orthorhombic Pb-Cr-Sn compound PbCrSn (C222, #21) / DFT (PBE) / a: 5.837 Å / lattice parameter b: 10.07 Å / lattice parameter c: 14.09 Å
rhombohedral scandium indium aluminum oxide Sc2InAlO6 (R3, #146), (0001)-plane biaxial strain: +1% / DFT (PBE) / a: 5.320 Å / lattice parameter c: 14.06 Å / mass per unit volume: 4.738 g/cm³ / mean nearest-neighbour distance: 2.006 Å / smallest first-neighbour distance of aluminum: 1.931 Å / longest Al bond length in the first coordination shell: 2.011 Å
monoclinic In4As3Sb (Cm, #8), (001)-plane biaxial strain: +2% / DFT (PBEsol) / a: 16.57 Å / lattice parameter b: 4.464 Å / lattice parameter c: 7.511 Å / mass per unit volume: 5.500 g/cm³ / mean nearest-neighbour distance: 2.674 Å / smallest first-neighbour distance of arsenic: 2.651 Å
hexagonal La-Fe-Sn compound LaFe3Sn2 (P6/mmm, #191), (0001)-plane biaxial strain: -0.8% / DFT (PBE) / a: 5.601 Å / lattice parameter c: 4.251 Å / mass per unit volume: 7.820 g/cm³ / mean nearest-neighbour distance: 2.764 Å / smallest first-neighbour distance of tin: 2.671 Å / longest Sn bond length in the first coordination shell: 2.671 Å
orthorhombic indium sulfide InS (Pnnm, #58), (100)-plane biaxial strain: +3.6% / DFT (PBE) / a: 4.532 Å / lattice parameter b: 11.07 Å / lattice parameter c: 4.141 Å / mass per unit volume: 4.698 g/cm³ / mean nearest-neighbour distance: 2.560 Å / smallest first-neighbour distance of sulfur: 2.560 Å; vs lab value: InS (Pnnm): a = 4.443, b = 10.642, c = 3.94 Å (diffraction, on the paper's own axes); unstrained InS (Pnnm): density = 5.18 g/cm³
face-centered cubic Au, under 16 GPa / DFT (PBEsol) / a: 3.981 Å / mass per unit volume: 20.73 g/cm³ / mean nearest-neighbour distance: 2.815 Å / smallest first-neighbour distance of gold: 2.815 Å / longest Au bond length in the first coordination shell: 2.815 Å / relative change in volume ΔV/V0: -7.135 %; vs lab value: Au (Fm-3m) at ambient pressure: density = 19.3 g/cm³ (pure); Au (fcc, Fm-3m) at ambient pressure: a = 4.078 Å (298 K)
tetragonal Au-Ag-In-Sn compound AuAg9InSn (P4mm, #99), +1% [001] uniaxial strain / DFT (r2SCAN) / a: 4.199 Å / lattice parameter c: 12.41 Å / mass per unit volume: 10.64 g/cm³ / mean nearest-neighbour distance: 2.928 Å / smallest first-neighbour distance of tin: 2.969 Å / longest Sn bond length in the first coordination shell: 2.997 Å
rhombohedral manganese zirconium oxide Mn6ZrO8 (R-3m, #166) / PBE+U / a: 6.413 Å / lattice parameter c: 15.55 Å
cubic strontium chromium rhenium oxide Sr2CrReO6 (Fm-3m, #225), (111)-plane biaxial strain: -1.5% / DFT (PBE) (remark: doubtful) / a: 7.826 Å / mass per unit volume: 7.064 g/cm³ / mean nearest-neighbour distance: 2.109 Å / smallest first-neighbour distance of oxygen: 1.949 Å / longest O bond length in the first coordination shell: 1.964 Å / ε⊥ (normal to the (111) plane): 1.268 %; vs lab value: unstrained Sr2CrReO6 (Fm-3m): a = 7.815 Å (powder, X-ray diffraction)
high tridymite (SiO2) / DFT (PBEsol) / a: 5.254 Å / lattice parameter c: 8.575 Å / mass per unit volume: 1.946 g/cm³ / mean nearest-neighbour distance: 1.608 Å / smallest first-neighbour distance of silicon: 1.608 Å / longest Si bond length in the first coordination shell: 1.609 Å; vs lab value: a = 5.01, c = 8.18 Å (α-tridymite, hexagonal cell), density = 2.2 g/cm³ (high tridymite, given as specific gravity)
orthorhombic silver antimonide Ag3Sb (Pmm2, #25), -1% [001] uniaxial strain / DFT (r2SCAN) / a: 3.307 Å / lattice parameter b: 4.699 Å / lattice parameter c: 5.069 Å / mass per unit volume: 9.391 g/cm³ / mean nearest-neighbour distance: 2.920 Å / smallest first-neighbour distance of silver: 2.900 Å; vs lab value: Ag3Sb (Pmm2): a = 2.979, b = 4.813, c = 5.215 Å (diffraction, on the paper's own axes); unstrained Ag3Sb (dyscrasite, Pmm2): density = 9.74 g/cm³
rutile SnO2, (001)-plane biaxial strain: +2% / DFT (PBE) / a: 4.929 Å / lattice parameter c: 3.202 Å / mass per unit volume: 6.434 g/cm³ / mean nearest-neighbour distance: 2.091 Å / smallest first-neighbour distance of tin: 2.091 Å / longest Sn bond length in the first coordination shell: 2.141 Å; vs lab value: unstrained SnO2 (tetragonal, P42/mnm): a = 4.738, c = 3.187 Å, density = 6.85 g/cm³ (298 K)
kesterite Cu2ZnGeSe4, (001)-plane biaxial strain: -1.5% / DFT (PBEsol) / a: 5.488 Å / lattice parameter c: 11.28 Å / mass per unit volume: 5.678 g/cm³ / mean nearest-neighbour distance: 2.384 Å / smallest first-neighbour distance of selenium: 2.368 Å / longest Se bond length in the first coordination shell: 2.430 Å; vs lab value: unstrained Cu2ZnGeSe4 (kesterite, I-4): a = 5.603, c = 11.045 Å; unstrained Cu2ZnGeSe4 (tetragonal stannite, I-42m): density = 5.54 g/cm³ (calculated from X-ray cell)
Ge2SbGaTe5 (P3m1), +0.5% biaxial strain in the (0001) plane / rev-vdW-DF2 / a: 4.216 Å / lattice parameter c: 16.61 Å / mass per unit volume: 6.330 g/cm³ / mean nearest-neighbour distance: 2.932 Å / smallest first-neighbour distance of gallium: 2.794 Å / longest Ga bond length in the first coordination shell: 3.093 Å
orthorhombic Ge3Si3N8 (Imm2, #44), (001)-plane biaxial strain: +2% / DFT (r2SCAN) / a: 5.745 Å / lattice parameter b: 5.770 Å / lattice parameter c: 7.859 Å / mass per unit volume: 5.281 g/cm³ / mean nearest-neighbour distance: 1.863 Å / smallest first-neighbour distance of nitrogen: 1.804 Å
hexagonal WMoS2Se2 (P-6m2, #187), (0001)-plane biaxial strain: -1.5% / PBE+D3(BJ) / a: 3.166 Å / lattice parameter c: 12.48 Å / mass per unit volume: 7.694 g/cm³ / mean nearest-neighbour distance: 2.460 Å / smallest first-neighbour distance of tungsten: 2.518 Å / longest W bond length in the first coordination shell: 2.518 Å
monoclinic GeC (Pm, #6) / DFT (PBE) / a: 5.014 Å / lattice parameter b: 2.817 Å / lattice parameter c: 7.540 Å / mass per unit volume: 5.532 g/cm³ / mean nearest-neighbour distance: 1.829 Å / β (conventional cell): 107.4 deg
trigonal Co-Pd-Pt-Ni compound Co2PdPtNi2 (P3m1, #156), -1.6% [0001] uniaxial strain / DFT (PBEsol) / a: 2.617 Å / lattice parameter c: 12.22 Å / mass per unit volume: 12.30 g/cm³ / mean nearest-neighbour distance: 2.464 Å / smallest first-neighbour distance of platinum: 2.613 Å / longest Pt bond length in the first coordination shell: 2.627 Å
orthorhombic iridium molybdenum oxide IrMoO5 (Amm2, #38), (001)-plane biaxial strain: +1.5% / DFT (PBE) / a: 3.841 Å / lattice parameter b: 4.003 Å / lattice parameter c: 12.40 Å / mass per unit volume: 6.413 g/cm³ / mean nearest-neighbour distance: 1.916 Å / smallest first-neighbour distance of oxygen: 1.782 Å
monoclinic Li2SO4, -1.5% [010] uniaxial strain / DFT (r2SCAN) / a: 8.491 Å / lattice parameter b: 4.871 Å / lattice parameter c: 8.258 Å / mass per unit volume: 2.246 g/cm³ / mean nearest-neighbour distance: 1.604 Å / smallest first-neighbour distance of sulfur: 1.478 Å; vs lab value: Li2SO4 (P21/c): a = 8.474 Å (diffraction, on the paper's own axes); unstrained Li2SO4 (monoclinic, P21/c): density = 2.22 g/cm³
hexagonal gallium scandium nitride Ga2ScN3 (P6_3mc, #186) / DFT (PBE) / a: 3.317 Å / lattice parameter c: 16.02 Å / mass per unit volume: 4.929 g/cm³ / mean nearest-neighbour distance: 1.993 Å / smallest first-neighbour distance of gallium: 1.966 Å / longest Ga bond length in the first coordination shell: 2.011 Å
cubic BaZrO3 / DFT (PBEsol) / a: 4.191 Å / mass per unit volume: 6.240 g/cm³ / mean nearest-neighbour distance: 2.269 Å; vs lab value: a = 4.2 Å (cubic perovskite), density = 6.26 g/cm³ (cubic, theoretical density)
monoclinic PdNi3Ge2Si2 (Pm, #6), under 3 GPa / DFT (PBE) / a: 5.424 Å / lattice parameter b: 3.393 Å / lattice parameter c: 5.845 Å / mass per unit volume: 7.469 g/cm³ / mean nearest-neighbour distance: 2.344 Å / average distance from the Pd site to its 10 nearest neighbors: 2.626 Å
C14 YOs2 / DFT (r2SCAN) / a: 5.267 Å / lattice parameter c: 8.931 Å / mass per unit volume: 14.53 g/cm³ / mean nearest-neighbour distance: 2.768 Å / smallest first-neighbour distance of osmium: 2.563 Å / longest Os bond length in the first coordination shell: 2.724 Å; vs lab value: a = 5.307, c = 8.786 Å (MgZn2 type (C14))
ZrWN2 (P-6m2) / DFT (PBEsol) / a: 3.640 Å / lattice parameter c: 4.381 Å / mass per unit volume: 10.01 g/cm³ / mean nearest-neighbour distance: 2.102 Å
TaMn6Al3As3 (P-6m2), -1.2% biaxial strain in the (0001) plane / DFT (PBEsol) / a: 4.899 Å / lattice parameter c: 8.270 Å / mass per unit volume: 7.886 g/cm³ / mean nearest-neighbour distance: 2.495 Å / smallest first-neighbour distance of tantalum: 2.672 Å / longest Ta bond length in the first coordination shell: 3.172 Å
orthorhombic Pt-Ag compound Pt3Ag (Cmmm, #65), -1.5% [001] uniaxial strain / DFT (PBEsol) / a: 5.571 Å / lattice parameter b: 8.053 Å / lattice parameter c: 2.706 Å / mass per unit volume: 18.96 g/cm³ / mean nearest-neighbour distance: 2.706 Å / smallest first-neighbour distance of platinum: 2.706 Å
SnRuAs2 (R3m), at 1 GPa / DFT (PBEsol) / a: 4.021 Å / lattice parameter c: 20.00 Å / mass per unit volume: 6.574 g/cm³ / mean nearest-neighbour distance: 2.426 Å / smallest first-neighbour distance of arsenic: 2.352 Å / longest As bond length in the first coordination shell: 2.646 Å
rhombohedral Y-Zn compound Y2Zn17 (R-3m, #166), +2.4% [0001] uniaxial strain / DFT (PBEsol) / a: 8.772 Å / lattice parameter c: 13.19 Å / mass per unit volume: 7.307 g/cm³ / mean nearest-neighbour distance: 2.606 Å / smallest first-neighbour distance of yttrium: 3.097 Å / longest Y bond length in the first coordination shell: 3.425 Å; vs lab value: unstrained Y2Zn17 (R-3m): a = 8.972, c = 13.141 Å (diffraction)
A15 Mo3Ga (Pm-3n, #223), under 1.5 GPa / DFT (PBE) / a: 4.954 Å / mass per unit volume: 9.770 g/cm³ / mean nearest-neighbour distance: 2.550 Å / smallest first-neighbour distance of gallium: 2.769 Å / longest Ga bond length in the first coordination shell: 2.769 Å / relative change in volume ΔV/V0: -0.650 %; vs lab value: Mo3Ga (Pm-3n) at ambient pressure: a = 4.939 Å (65 K, diffraction)
hexagonal Mn-Cu-Ga compound Mn2Cu3Ga (P6_3/mmc, #194) / DFT (PBE) / a: 4.875 Å / lattice parameter c: 7.820 Å
BaAl4 (I4/mmm) / DFT (PBEsol) / a: 4.527 Å / lattice parameter c: 11.24 Å / mass per unit volume: 3.534 g/cm³ / mean nearest-neighbour distance: 2.840 Å / smallest first-neighbour distance of aluminum: 2.663 Å / longest Al bond length in the first coordination shell: 2.704 Å; vs lab value: a = 4.539, c = 11.17 Å (tetragonal), density = 3.54 g/cm³ (X-ray density)